{"formula": "CdGa2SiN4", "sg": "I-42m, tetragonal", "xc": "DFT-HSE06", "calculated smallest direct band-gap energy E_g,dir [eV]": 3.22, "crystallographic density D_x [g/cm³]": 6.04, "energy relative to the most stable decomposition products [meV/atom]": 91}
{"formula": "LiBiSe2", "sg": "Fd-3m, cubic", "xc": "DFT-HSE06", "calculated smallest direct band-gap energy E_g,dir [eV]": 2.24}
{"formula": "GaAlO3", "sg": "R3c", "xc": "DFT-HSE06", "calculated smallest direct band-gap energy E_g,dir [eV]": 5.97, "experiment": "GaAlO3 (alloy, R-3c): band gap = 6.45 eV (film, XPS energy-loss onset)"}
{"formula": "KNa(NO2)2", "sg": "Pmm2, orthorhombic", "xc": "DFT-HSE06", "calculated smallest direct band-gap energy E_g,dir [eV]": 4.34}
{"formula": "ordered Cs0.5Li0.5N3", "sg": "I-42d, tetragonal", "xc": "DFT-r2SCAN", "calculated smallest direct band-gap energy E_g,dir [eV]": 5.02}
{"formula": "ZnTaF6", "sg": "R-3m", "xc": "DFT-HSE06", "calculated smallest direct band-gap energy E_g,dir [eV]": 4.92, "crystallographic density D_x [g/cm³]": 3.47}
{"formula": "calcium scandium silicate garnet", "xc": "DFT-HSE06", "calculated smallest direct band-gap energy E_g,dir [eV]": 6.04}
{"formula": "KNaLuF5", "sg": "C2/m, monoclinic", "xc": "DFT-HSE06", "calculated smallest direct band-gap energy E_g,dir [eV]": 8.56}
{"formula": "RhSeCl", "sg": "C2/m, monoclinic", "xc": "DFT-HSE06", "calculated smallest direct band-gap energy E_g,dir [eV]": 1.97}
{"formula": "Cs2Cd2IBr5", "sg": "I422", "xc": "DFT-HSE06", "calculated smallest direct band-gap energy E_g,dir [eV]": 1.72, "calculated band gap with SOC [eV]": 1.52}
{"formula": "LiPb3BiO5", "sg": "Cm, monoclinic", "xc": "DFT-HSE06", "calculated smallest direct band-gap energy E_g,dir [eV]": 3.14, "crystallographic density D_x [g/cm³]": 7.03, "energy relative to the most stable decomposition products [meV/atom]": 37}
{"formula": "CsIn(CO3)2", "sg": "R-3, rhombohedral", "xc": "DFT-HSE06", "calculated smallest direct band-gap energy E_g,dir [eV]": 5.74, "crystallographic density D_x [g/cm³]": 3.99}